When titanium mononitride is calculated with optB86b-vdW, the V/N is 9.4 A^3/atom. When it is measured, the volume is 9.51 Å³/atom (diffraction).
When CaHgO2 (space group R-3m) is calculated with HSEsol, the V/N is 16.8 A^3/atom.
We ran r2SCAN meta-GGA on B36NNb12Ti18 (space group Amm2) (no spin) and found that its V/N is 10.3 A^3/atom.
We ran r2SCAN meta-GGA on Al24Ca16Cr3MoO64 (space group I-4) and found that its V/N is 14.9 A^3/atom.
We ran r2SCAN meta-GGA on Ca2LaAg3 (space group Cmmm) and found that its V/N is 25.8 A^3/atom.
When PZT 40/60 (space group Pmm2) is calculated with r2SCAN meta-GGA, the V/N is 13.7 A^3/atom.
We ran r2SCAN meta-GGA on AlCu48Sn15 (space group Fmm2) and found that its V/N is 13.9 A^3/atom.
We ran r2SCAN+rVV10 on Cd2HgSeTe2 (space group I-4m2) and found that its V/N is 32.5 A^3/atom.
We ran r2SCAN meta-GGA on LuSiB (space group P-6m2) and found that its V/N is 14.0 A^3/atom.
We ran r2SCAN meta-GGA on Cu4InY (space group F-43m) and found that its V/N is 15.4 A^3/atom.
We ran r2SCAN meta-GGA on HfNbO4 (space group C2/m) and found that its V/N is 12.2 A^3/atom.
When BaLa2MgO5 (space group I4/mcm) is calculated with r2SCAN+rVV10, the V/N is 15.3 A^3/atom.
When GeSe2Y3 (space group Immm) is calculated with r2SCAN+rVV10, the V/N is 24.3 A^3/atom.
We ran r2SCANh on KTe2Y (space group R-3m) and found that its V/N is 35.6 A^3/atom.
When TiBe16Ge7Si8P32 (space group I-4) is calculated with r2SCANh, the V/N is 17.1 A^3/atom.
We ran r2SCAN meta-GGA on Co2InY2 (space group Immm) and found that its V/N is 20.6 A^3/atom.